First-principles data

| Formula | Space group | Case | Theory | V/N [Å3/atom] | expt. |
|---|---|---|---|---|---|
| monoclinic ScHfTi2N4 | P2/m | - | DFT-r2SCAN | 10.5 | - |
| trigonal Pt2ZnGa2 | P-3m1 | - | rev-vdW-DF2 | 16.4 | - |
| hexagonal MoNbGe2 | P-6m2 | at 5 GPa | DFT-PBEsol | 16.6 | - |
| tetragonal BiSeO | I4/mmm | - | MACE-MPA-0 (machine-learned potential) | 21.2 | - |
| monoclinic Pb3SnSe4 | C2/m | at 3 GPa | MACE-MPA-0 (machine-learned potential) | 27.9 | - |
| tetragonal RhPt3 | P4/nmm | - | PET-OMat-S (machine-learned potential) | 15.2 | - |
| cubic Ca6AlSnO2 | Fm-3m | -1.5% biaxial strain in the (001) plane | SOGGA | 21.5 | - |
| BaAu2F12 | P-4m2 | - | r²SCAN+D3(BJ) | 16.9 | - |
| beta-ZrSi | Cmcm | +0.75% uniaxial strain along [100] | DFT-HSE06 | 17.5 | unstrained ZrSi (Cmcm): volume 17.49 Å³/atom (diffraction) |
| C4H5N2O3P | P21/c | at 4 GPa | r²SCAN+D3(BJ) | 8.5 | C4H5N2O3P (P21/c) at ambient pressure: volume 10.90 Å³/atom (293 K, diffraction) |
| tetragonal Ru7Ir | I4/mmm | - | SevenNet-0 (machine-learned potential) | 14.1 | - |
| rhombohedral Hf3Ru4Sb | R-3m | - | BEEF-vdW | 17.0 | - |
| rhombohedral ordered Ga0.75Al0.25As0.75Sb0.25 | R3m | +2.4% biaxial strain in the (0001) plane | DFT-r2SCAN | 25.2 | - |
| YCoNi3Sn6 | Cm | -3% biaxial strain in the (001) plane | DFT-r2SCAN | 19.0 | - |
| tetragonal Nb2PtNiCu2Al2 | P-4m2 | - | DFT-PBEsol | 14.1 | - |
| monoclinic Zr2S3 | C2/m | -2.25% uniaxial strain along [100] | GFN1-xTB (tight binding) | 21.8 | - |